Simulation summary

r2SCAN+rVV10 predicts that Sn$_2$AsTe [R$\bar{3}$m, No. 166] has a V/N of 27.1 A^3/atom.

PBEsol gives Y$_2$Cu$_3$Zn$_8$Al$_6$ [R$\bar{3}$m, No. 166] a V/N of 15.2 A^3/atom.

r2SCAN predicts that LiTaNb$_2$HO$_3$ [P4/mmm, No. 123] has a V/N of 10.0 A^3/atom.

rev-vdW-DF2 gives ErTeI [Pmmn, No. 59] a V/N of 36.8 A^3/atom.

r2SCAN+rVV10 predicts that strontium polonide [Fm$\bar{3}$m, No. 225] has a V/N of 39.5 A^3/atom. In the lab, it shows a volume of 39.23 Å³/atom (diffraction).

r2SCAN+rVV10 predicts that SrGe$_5$(P$_2$Se$_6$)$_3$ [Pc, No. 7] has a V/N of 25.5 A^3/atom.

r2SCAN gives Ni$_3$InGe$_2$ [P6/mmm, No. 191] a V/N of 14.7 A^3/atom.

r2SCAN+D4 gives Y5N3F4 [C2/m] a V/N of 14.2 A^3/atom.

r2SCAN predicts that α-diplatinum silicide has a V/N of 15.4 A^3/atom. When Pt2Si (I4/mmm) is measured, the volume is 15.49 Å³/atom (diffraction).

HSEsol predicts that Mg$_2$ZnS$_3$ [Cmc2$_1$, No. 36] has a V/N of 21.3 A^3/atom.

HSE06 predicts that Ga(SeO$_4$)F [C2/c, No. 15] has a V/N of 12.9 A^3/atom.

r2SCAN gives Cd2PI [P41212] a V/N of 33.8 A^3/atom.

r2SCAN+rVV10 gives GaAsSe$_4$ [I$\bar{4}$, No. 82] a V/N of 26.7 A^3/atom.

r2SCAN gives CsNaFe$_4$As$_4$ [P4/mmm, No. 123] a V/N of 21.8 A^3/atom.

r2SCAN predicts that Y4Ga2N [I4/mmm] has a V/N of 23.3 A^3/atom.

optB86b-vdW gives r-boron monosulfide [R$\bar{3}$m, No. 166] a V/N of 13.7 A^3/atom.

r2SCAN predicts that Ga$_3$Ge$_3$RuSi$_2$AsO$_8$ [R3, No. 146] has a V/N of 14.2 A^3/atom.

r2SCAN predicts that BaFeN$_2$ [C2/c, No. 15] has a V/N of 16.3 A^3/atom.

r2SCAN predicts that SnGe$_3$B$_{12}$ [Imm2, No. 44] has a V/N of 11.1 A^3/atom.

r2SCAN gives NaLiZnTe$_2$ [P3m1, No. 156] a V/N of 26.2 A^3/atom.

r2SCAN gives NaNi4O5 [R-3m] a V/N of 9.3 A^3/atom.

r2SCAN+rVV10 predicts that InPS$_4$ [I$\bar{4}$, No. 82] has a V/N of 24.0 A^3/atom. Experimentally, it has a volume of 23.87 Å³/atom (diffraction).

r2SCAN+rVV10 predicts that HgGa$_2$S$_2$ [P$\bar{6}$m2, No. 187] has a V/N of 23.6 A^3/atom.

r2SCAN predicts that LiAu$_7$ [Fm$\bar{3}$m, No. 225] has a V/N of 17.1 A^3/atom.

r2SCAN gives InMoN$_2$ [P3m1, No. 156] a V/N of 13.1 A^3/atom.

HSE06 gives KP$_3$ [P1, No. 1] a V/N of 29.9 A^3/atom.

r2SCAN gives C1b MgAgAs a V/N of 20.0 A^3/atom. In experiments on it, the volume is 20.25 Å³/atom (diffraction).

r2SCAN predicts that antipolar orthorhombic zirconium oxide has a V/N of 11.3 A^3/atom. As measured, ZrO2 (P21/c) has a volume of 11.72 Å³/atom (diffraction).

r2SCAN+rVV10 predicts that CsW$_2$(NO$_2$)F$_{14}$ [P$\bar{1}$, No. 2] has a V/N of 14.3 A^3/atom.

HSE06 predicts that PbSc$_2$Te$_4$ [Pnma, No. 62] has a V/N of 30.7 A^3/atom.

r2SCAN+rVV10 gives beryllium telluride [F$\bar{4}$3m, No. 216] a V/N of 22.4 A^3/atom.

r2SCAN+rVV10 predicts that LiGeTe$_2$ [R$\bar{3}$m, No. 166] has a V/N of 24.5 A^3/atom.